Calculated properties

Compound	Space group	Method	Maximum percentage of non-O, non-H atoms lost to dissolution or gas evolution at pH 0 from 1.23 to 1.8 V [%]	Volume of O-bearing solid corrosion products normalised to the parent volume where the parent is least stable in the 1.23 to 1.8 V window at pH 0	Maximum aqueous decomposition free energy ΔG_pbx between 1.23 and 1.8 V at pH 0 [eV atom⁻¹]
BiMnTeO6	C2/c	a Pourbaix diagram (r2SCAN+U, with tabulated energies of ions and oxides)	100	0.4	0.14